Simulation summary

Calculations on MgPt6Si (P4/mmm) with MACE-MPA-0 (machine-learned potential) yield a bulk modulus of 209 GPa.
Calculations on tetragonal HfNb2N (No. 129) with DFT (PBEsol) yield a bulk modulus of 210 GPa.
With PET-OMat-S (machine-learned potential), we obtain for AgCuAl (Cc) a bulk modulus of 110 GPa.
With MACE-MPA-0 (machine-learned potential), we obtain for NbVW (P3m1) a bulk modulus of 236 GPa.
With DFT (r2SCAN), we obtain for tetragonal InAlTe2 (No. 140) a bulk modulus of 17 GPa.
With PET-OMAD-S (machine-learned potential), we obtain for trigonal Cd2SrO3 (No. 164) a bulk modulus of 116 GPa.
Calculations on orthorhombic Zr4TaAl (No. 38) with PET-MAD-S 1.6 (machine-learned potential) yield a bulk modulus of 97 GPa.
With MACE-MPA-0 (machine-learned potential), we obtain for CaIrCuZn (R3m) a bulk modulus of 63 GPa.
Calculations on orthorhombic Li3VS2Se2 (No. 35) with PET-MAD-S 1.6 (machine-learned potential) yield a bulk modulus of 13 GPa.
With PET-OMat-S (machine-learned potential), we obtain for rhombohedral RbBiSe2 (No. 166) a bulk modulus of 31 GPa.
Calculations on trigonal CsPbBiF6 (No. 149) with DFT (PBEsol) yield a bulk modulus of 19 GPa.
Calculations on CaAuPdGe2 (I-4m2) with DFT (PBEsol) yield a bulk modulus of 93 GPa.
Calculations on tetragonal Ta2CuAl (No. 139) with SevenNet-l3i5 (machine-learned potential) yield a bulk modulus of 164 GPa.
With MACE-MPA-0 (machine-learned potential), we obtain for cubic PtRhCu2 (No. 225) a bulk modulus of 178 GPa.
With DFT (PBEsol), we obtain for orthorhombic GaAl3P3N (No. 25) a bulk modulus of 102 GPa.
With DFT (PBEsol), we obtain for tetragonal BaSr2Ga (No. 123) a bulk modulus of 17 GPa.
Calculations on InAl4N3As2 (I-4m2) with DFT (PBEsol) yield a bulk modulus of 121 GPa.
Calculations on tetragonal MgWPt2 (No. 123) with DFT (PBEsol) yield a bulk modulus of 195 GPa.
With DFT (PBEsol), we obtain for rhombohedral Pb4MgSe5 (No. 166) a bulk modulus of 56 GPa.
With optPBE-vdW, we obtain for trigonal AlGeTe3 (No. 162) a bulk modulus of 24 GPa.
With optPBE-vdW, we obtain for orthorhombic InAl2B2N5 (No. 44) a bulk modulus of 217 GPa.
Calculations on tetragonal Li2BaSe2 (No. 139) with MACE-MPA-0 (machine-learned potential) yield a bulk modulus of 40 GPa.
With PET-OMat-S (machine-learned potential), we obtain for tetragonal MgInGaTe4 (No. 82) a bulk modulus of 22 GPa.
Calculations on hexagonal PtZn3 (No. 194) with HSE12s yield a bulk modulus of 129 GPa.
With DFT (PBEsol), we obtain for BaLaAl2Ge2 (P-3m1) a bulk modulus of 61 GPa.
With PET-OMAD-S (machine-learned potential), we obtain for hexagonal ZrAuIn (No. 194) a bulk modulus of 117 GPa.
With rev-vdW-DF2, we obtain for rhombohedral Pd2PtTe3Se3 (No. 146) a bulk modulus of 62 GPa.
Calculations on monoclinic Ba2BiSbO5 (No. 4) with MACE-MPA-0+D3(BJ) (machine-learned potential) yield a bulk modulus of 55 GPa.
Calculations on orthorhombic Hf3Ti2In (No. 65) with hybrid DFT (HSE06) yield a bulk modulus of 107 GPa.
Calculations on V3Ag4 (P6/mmm) with PET-MAD-S 1.6 (machine-learned potential) yield a bulk modulus of 112 GPa.
With DFT (PBEsol), we obtain for rhombohedral BaTiO3 (R3m) (at 10 GPa) a bulk modulus of 224 GPa. When BaTiO3 (rhombohedral perovskite, R3m) is measured, the bulk modulus is 124 GPa (175 K, high-pressure neutron powder diffraction).
Calculations on CsLuO2 (P63/mmc) with MACE-MPA-0 (machine-learned potential) yield a bulk modulus of 89 GPa.